DFT results

We ran r²SCAN on Cs3KCl4 (space group Im-3m) and found that its ΔHf is -2.19 eV atom⁻¹.

We ran PET-MAD-S 1.6 (machine-learned potential) on PdAu3 (space group Fm-3m) and found that its ΔHf is -0.04 eV atom⁻¹. Experiment gives PdAu3 (alloy, Fm-3m) a formation enthalpy of -0.082 eV/atom (298 K, direct reaction calorimetry).

When BN (space group Fmm2) is calculated with PET-MAD-S 1.6 (machine-learned potential) (remark: doubtful: it includes the strain energy of another functional's geometry), the ΔHf is -1.41 eV atom⁻¹. Experimentally, BN (phase not stated) has a formation enthalpy of -60.7 kcal/mol (powder, 298 K, combustion calorimetry).

We ran SevenNet-0 (machine-learned potential) on YFeNi4 (space group P-6m2) and found that its ΔHf is -0.27 eV atom⁻¹.

When LiS (space group No. 189) is calculated with GGA-PBE (remark: doubtful: it includes the strain energy of another functional's geometry), the ΔHf is -0.91 eV atom⁻¹.

When MoW2O9 (space group Cmmm) is calculated with GGA-PBE, the ΔHf is -2.04 eV atom⁻¹.

We ran AM05 on KTl2Bi3S6 (space group No. 12) (remark: doubtful: it includes the strain energy of another functional's geometry) and found that its ΔHf is -0.51 eV atom⁻¹.

When KNi2S2 (space group No. 139) is calculated with PET-OMat-S (machine-learned potential), the ΔHf is -0.59 eV atom⁻¹.

We ran RPBE on MgZnO2 (space group No. 12) (remark: doubtful: it includes the strain energy of another functional's geometry) and found that its ΔHf is -1.96 eV atom⁻¹.

We ran MACE-MPA-0 (machine-learned potential) on Al3BAs4 (space group No. 215) and found that its ΔHf is -0.24 eV atom⁻¹.

We ran GGA-PBE on HfMoN2 (space group P-6m2) and found that its ΔHf is -0.91 eV atom⁻¹.

We ran PBE+D3(BJ) on a 2D form of Hf3TiSe8 (space group No. 12) (thickness 1 layer) and found that its ΔHf is -1.15 eV atom⁻¹.

When monoclinic BaBiO3 (space group C2/m) is calculated with GGA-PBE, the ΔHf is -1.84 eV atom⁻¹.

When Co8As3P (space group No. 6) is calculated with GGA-PBEsol (remark: doubtful), the ΔHf is -0.31 eV atom⁻¹.

We ran SCAN on AuInSb (space group No. 38) (remark: doubtful: it includes the strain energy of another functional's geometry) and found that its ΔHf is -0.19 eV atom⁻¹.

We ran PBE+D3(BJ) on In2GaP2As (space group No. 44) (remark: doubtful: it includes the strain energy of another functional's geometry) and found that its ΔHf is -0.20 eV atom⁻¹.